Computed values

Within r2SCAN meta-GGA, TaMoBeB [Amm2] is found to have a plasma energy in r2SCAN of 2.70 eV, a resistivity at 300 K of a square wire 8 nm wide in r2SCAN of 44.4 μΩ cm, a phonon-limited resistivity at 77 K by Ziman's formula in r2SCAN of 1.76 μΩ cm, a Drude lifetime of the electrons at 300 K in r2SCAN of 35.7 fs, a rise of the phonon-limited resistivity with temperature at 300 K in r2SCAN of 0.425 % per K and a ratio of the highest to the lowest resistivity by direction of 1.67.

orthorhombic WMo [Cmmm] was studied in r2SCAN meta-GGA, where its plasma energy in r2SCAN equals 7.94 eV, its resistivity at 300 K of a square wire 8 nm wide in r2SCAN equals 14.1 μΩ cm, its phonon-limited resistivity at 77 K by Ziman's formula in r2SCAN equals 0.62 μΩ cm, its Drude lifetime of the electrons at 300 K in r2SCAN equals 14.6 fs, its rise of the phonon-limited resistivity with temperature at 300 K in r2SCAN equals 0.377 % per K and its ratio of the highest to the lowest resistivity by direction in r2SCAN equals 1.01.

Within r2SCAN meta-GGA, tetragonal Ho4H9 [I4/mmm] is found to have a plasma energy in r2SCAN of 3.52 eV, a resistivity at 300 K of a square wire 8 nm wide in r2SCAN of 51.5 μΩ cm, a phonon-limited resistivity at 77 K by Ziman's formula in r2SCAN of 6.43 μΩ cm, a Drude lifetime of the electrons at 300 K in r2SCAN of 10.4 fs, a rise of the phonon-limited resistivity with temperature at 300 K of 0.412 % per K and a ratio of the highest to the lowest resistivity by direction in r2SCAN of 1.73.

Within the bands' velocities (r2SCAN, with PBEsol's spin-orbit correction), tetragonal SrMg2Au4 [I4/mmm] is found to have a plasma energy in r2SCAN of 4.72 eV.

1T-platinum ditelluride was studied in the bands' velocities (r2SCAN, with PBEsol's spin-orbit correction), where its plasma energy in r2SCAN equals 3.39 eV. Experimentally, it has a plasma energy of 3.43 eV (in the basal plane, at 10 K, from infrared reflectivity, on a single crystal).

tetragonal NdCd6 [P4/mmm] was studied in r2SCAN meta-GGA, where its plasma energy in r2SCAN equals 4.79 eV, its resistivity at 300 K of a square wire 8 nm wide in r2SCAN equals 64.2 μΩ cm, its phonon-limited resistivity at 77 K by Ziman's formula in r2SCAN equals 12.85 μΩ cm, its Drude lifetime of the electrons at 300 K in r2SCAN equals 3.9 fs, its rise of the phonon-limited resistivity with temperature at 300 K in r2SCAN equals 0.338 % per K and its ratio of the highest to the lowest resistivity by direction equals 1.14.

rhombohedral HfZrCN [R3m] was studied in r2SCAN meta-GGA, where its plasma energy in r2SCAN equals 6.68 eV, its resistivity at 300 K of a square wire 8 nm wide in r2SCAN equals 25.8 μΩ cm, its phonon-limited resistivity at 77 K by Ziman's formula in r2SCAN equals 0.93 μΩ cm, its Drude lifetime of the electrons at 300 K in r2SCAN equals 9.2 fs, its rise of the phonon-limited resistivity with temperature at 300 K in r2SCAN equals 0.468 % per K and its ratio of the highest to the lowest resistivity by direction equals 1.07.

Within r2SCAN meta-GGA, C15 LaNi2 is found to have a plasma energy in r2SCAN of 3.68 eV, a resistivity at 300 K of a square wire 8 nm wide in r2SCAN of 42.6 μΩ cm, a phonon-limited resistivity at 77 K by Ziman's formula in r2SCAN of 6.84 μΩ cm, a Drude lifetime of the electrons at 300 K in r2SCAN of 11.0 fs, a rise of the phonon-limited resistivity with temperature at 300 K in r2SCAN of 0.345 % per K and a ratio of the highest to the lowest resistivity by direction in r2SCAN of 1.00.

Within r2SCAN meta-GGA, orthorhombic PrMgGa3 [Cmcm] is found to have a plasma energy in r2SCAN of 4.06 eV, a resistivity at 300 K of a square wire 8 nm wide in r2SCAN of 42.4 μΩ cm, a phonon-limited resistivity at 77 K by Ziman's formula in r2SCAN of 7.23 μΩ cm, a Drude lifetime of the electrons at 300 K in r2SCAN of 7.6 fs, a rise of the phonon-limited resistivity with temperature at 300 K of 0.352 % per K and a ratio of the highest to the lowest resistivity by direction in r2SCAN of 2.72.

orthorhombic TiWB2 [Amm2] was studied in r2SCAN meta-GGA, where its plasma energy in r2SCAN equals 3.74 eV, its resistivity at 300 K of a square wire 8 nm wide in r2SCAN equals 27.1 μΩ cm, its phonon-limited resistivity at 77 K by Ziman's formula in r2SCAN equals 0.98 μΩ cm, its Drude lifetime of the electrons at 300 K in r2SCAN equals 27.9 fs, its rise of the phonon-limited resistivity with temperature at 300 K in r2SCAN equals 0.458 % per K and its ratio of the highest to the lowest resistivity by direction in r2SCAN equals 1.54.

trigonal TiV3Ga2C2 [P3m1] was studied in r2SCAN meta-GGA, where its plasma energy in r2SCAN equals 2.97 eV, its resistivity at 300 K of a square wire 8 nm wide in r2SCAN equals 41.1 μΩ cm, its phonon-limited resistivity at 77 K by Ziman's formula in r2SCAN equals 2.78 μΩ cm, its Drude lifetime of the electrons at 300 K in r2SCAN equals 17.3 fs, its rise of the phonon-limited resistivity with temperature at 300 K in r2SCAN equals 0.428 % per K and its ratio of the highest to the lowest resistivity by direction in r2SCAN equals 1.98.

Within r2SCAN meta-GGA, monoclinic NiPt3Si4 [P21/m] is found to have a plasma energy in r2SCAN of 4.42 eV, a resistivity at 300 K of a square wire 8 nm wide in r2SCAN of 32.1 μΩ cm, a phonon-limited resistivity at 77 K by Ziman's formula in r2SCAN of 3.84 μΩ cm, a Drude lifetime of the electrons at 300 K in r2SCAN of 10.9 fs, a rise of the phonon-limited resistivity with temperature at 300 K in r2SCAN of 0.366 % per K and a ratio of the highest to the lowest resistivity by direction in r2SCAN of 1.58.

Within r2SCAN meta-GGA, cubic Tm4Os7Ge6 [Im-3m] is found to have a plasma energy in r2SCAN of 2.61 eV, a resistivity at 300 K of a square wire 8 nm wide in r2SCAN of 137.3 μΩ cm, a phonon-limited resistivity at 77 K by Ziman's formula in r2SCAN of 21.42 μΩ cm, a Drude lifetime of the electrons at 300 K of 6.32 fs, a rise of the phonon-limited resistivity with temperature at 300 K in r2SCAN of 0.350 % per K and a ratio of the highest to the lowest resistivity by direction in r2SCAN of 1.00.

Within r2SCAN meta-GGA, monoclinic Tm2GaGe [P21/m] is found to have a plasma energy in r2SCAN of 3.61 eV, a resistivity at 300 K of a square wire 8 nm wide in r2SCAN of 22.5 μΩ cm, a phonon-limited resistivity at 77 K by Ziman's formula in r2SCAN of 5.99 μΩ cm, a Drude lifetime of the electrons at 300 K in r2SCAN of 11.1 fs, a rise of the phonon-limited resistivity with temperature at 300 K of 0.354 % per K and a ratio of the highest to the lowest resistivity by direction in r2SCAN of 6.07.

orthorhombic Sr2Pd3Sn5 [Ibam] was studied in r2SCAN meta-GGA, where its plasma energy in r2SCAN equals 3.55 eV, its resistivity at 300 K of a square wire 8 nm wide in r2SCAN equals 55.8 μΩ cm, its phonon-limited resistivity at 77 K by Ziman's formula in r2SCAN equals 8.13 μΩ cm, its Drude lifetime of the electrons at 300 K in r2SCAN equals 10.0 fs, its rise of the phonon-limited resistivity with temperature at 300 K in r2SCAN equals 0.344 % per K and its ratio of the highest to the lowest resistivity by direction equals 1.33.

Within r2SCAN meta-GGA, monoclinic thorium dicarbide is found to have a plasma energy in r2SCAN of 5.84 eV, a resistivity at 300 K of a square wire 8 nm wide in r2SCAN of 21.3 μΩ cm, a phonon-limited resistivity at 77 K by Ziman's formula in r2SCAN of 1.53 μΩ cm, a Drude lifetime of the electrons at 300 K in r2SCAN of 13.1 fs, a rise of the phonon-limited resistivity with temperature at 300 K of 0.406 % per K and a ratio of the highest to the lowest resistivity by direction in r2SCAN of 3.49.

hexagonal Ti5GaSb3 [P63/mcm] was studied in the bands' velocities (r2SCAN, with PBEsol's spin-orbit correction), where its plasma energy in r2SCAN equals 1.84 eV.

rhombohedral silver tin diselenide [R-3m] was studied in the bands' velocities (r2SCAN, with PBEsol's spin-orbit correction), where its plasma energy in r2SCAN equals 4.78 eV.

Within the bands' velocities (r2SCAN, with PBEsol's spin-orbit correction), RuPtBe2 [Fm-3m] is found to have a plasma energy in r2SCAN of 7.66 eV.

Within r2SCAN meta-GGA, orthorhombic Tm4GaS2 [Cmcm] is found to have a plasma energy in r2SCAN of 2.62 eV, a resistivity at 300 K of a square wire 8 nm wide in r2SCAN of 74.3 μΩ cm, a phonon-limited resistivity at 77 K by Ziman's formula in r2SCAN of 18.31 μΩ cm, a Drude lifetime of the electrons at 300 K in r2SCAN of 7.9 fs, a rise of the phonon-limited resistivity with temperature at 300 K of 0.349 % per K and a ratio of the highest to the lowest resistivity by direction in r2SCAN of 3.23.

Within the bands' velocities (r2SCAN, with PBEsol's spin-orbit correction), Heusler ScPd2Sn is found to have a plasma energy in r2SCAN of 4.48 eV.

Within the bands' velocities (r2SCAN, with PBEsol's spin-orbit correction), rhombohedral Sc2GeTe [R-3m] is found to have a plasma energy in r2SCAN of 2.13 eV.

Lu2Ir3Si5 [Ibam] was studied in r2SCAN meta-GGA, where its plasma energy in r2SCAN equals 2.61 eV, its resistivity at 300 K of a square wire 8 nm wide in r2SCAN equals 95.4 μΩ cm, its phonon-limited resistivity at 77 K by Ziman's formula in r2SCAN equals 15.60 μΩ cm, its Drude lifetime of the electrons at 300 K in r2SCAN equals 7.5 fs, its rise of the phonon-limited resistivity with temperature at 300 K in r2SCAN equals 0.370 % per K and its ratio of the highest to the lowest resistivity by direction in r2SCAN equals 1.62.

Within r2SCAN meta-GGA, hexagonal Ru2B3 [P63/mmc] is found to have a plasma energy in r2SCAN of 4.90 eV, a resistivity at 300 K of a square wire 8 nm wide in r2SCAN of 13.4 μΩ cm, a phonon-limited resistivity at 77 K by Ziman's formula in r2SCAN of 0.35 μΩ cm, a Drude lifetime of the electrons at 300 K in r2SCAN of 39.3 fs, a rise of the phonon-limited resistivity with temperature at 300 K in r2SCAN of 0.466 % per K and a ratio of the highest to the lowest resistivity by direction in r2SCAN of 1.93.